formula & symmetry & lab value & theory & remark & volume [Å³ per atom] \\
\hline
rutile VO2 & P42/mnm & volume = 9.77 Å³/atom (diffraction) & SevenNet-l3i5 (machine-learned potential) & doubtful: it relaxed to a cell whose proportions differ from the given one's by over 8% & 10.3 \\
IrNiGe$_{2}$ & No. 31 & - & DFT (PBE) & - & 15.0 \\
TaMoCN & P3m1 & - & PET-OMat-S (machine-learned potential) & - & 10.8 \\
Ba$_{2}$TaSnO$_{6}$ & No. 225 & - & DFT (PBEsol) & - & 14.9 \\
Sn2TeS & P4/mmm & - & PET-OMat-S (machine-learned potential) & - & 29.3 \\
CsKZnS$_{2}$O$_{6}$ & No. 160 & - & PW91 & - & 16.4 \\
GeHfO$_{4}$ & No. 186 & GeHfO4 (I41/a): volume = 10.34 Å³/atom (diffraction) & revPBE & - & 26.4 \\
AsPI$_{6}$ & No. 146 & - & PBE+D3(BJ) & doubtful & 35.2 \\
cubic CsPbF3 & Pm-3m & volume = 22.12 Å³/atom (diffraction) & DFT (PBEsol) & - & 22.2 \\
Janus SnSSe & - & - & PBE+D3(BJ) & - & 24.0 \\
L10 PtZn & - & volume = 14.40 Å³/atom (diffraction) & MACE-MPA-0 (machine-learned potential) & - & 14.6 \\
rock-salt ScS & Fm-3m & volume = 17.23 Å³/atom (diffraction) & MACE-MPA-0 (machine-learned potential) & - & 17.6 \\
ScAlN$_{2}$ & No. 12 & - & DFT (PBEsol) & - & 9.8 \\
GeSc2Se2Te2 & F222 & - & DFT (PBE) & - & 26.9 \\
GeSiO4 & P-421m & - & PET-OMat-S (machine-learned potential) & - & 8.9 \\
zirconium diphosphide & No. 62 & volume = 16.69 Å³/atom (diffraction) & DFT (PBE) & - & 16.8 \\
zincblende mercuric telluride & - & volume = 34.01 Å³/atom (diffraction) & DFT (PBEsol) & - & 34.6 \\
PtTe & No. 194 & volume = 19.93 Å³/atom (diffraction) & DFT (PBEsol) & - & 21.4 \\
NaLi$_{3}$H$_{4}$ & No. 221 & - & r2SCAN+D4 & - & 9.6 \\
CuPt-ordered Ga$_{2}$AsSb & - & - & PET-OMAD-S (machine-learned potential) & - & 25.6 \\
NaLiH2 & P4/mmm & - & PET-OMAD-S (machine-learned potential) & - & 11.1 \\
Ir3Pd & Pm-3m & - & PET-OMat-S (machine-learned potential) & - & 14.7 \\
HfScSiGe & No. 31 & - & SevenNet-l3i5 (machine-learned potential) & - & 18.3 \\
Mg$_{2}$CdZnS$_{2}$O$_{2}$ & No. 6 & - & DFT (PBEsol) & - & 16.9 \\
AgBiO3 & R-3 & volume = 14.81 Å³/atom (diffraction) & r2SCAN+D4 & - & 14.5 \\
θ-Al2O3 & C2/m & volume = 9.37 Å³/atom (diffraction) & DFT-LDA & - & 9.1 \\
TaW$_{6}$ & No. 139 & - & GFN1-xTB (tight binding) & - & 16.8 \\
Cu$_{2}$Se$_{3}$S & No. 6 & - & PET-OMAD-S (machine-learned potential) & - & 18.1 \\
2H-MoTe2 & P63/mmc & volume = 24.96 Å³/atom (diffraction) & vdW-DF-cx & - & 25.5 \\
BiSb$_{3}$Se$_{2}$Te$_{4}$ & No. 6 & - & PBE+D3(BJ) & - & 30.1 \\
InN & F-43m & InN (P63mc): volume = 15.39 Å³/atom (diffraction) & DFT (PBEsol) & - & 15.5 \\
Mg3Sb2P4 & P-43m & - & WC & - & 25.7 \\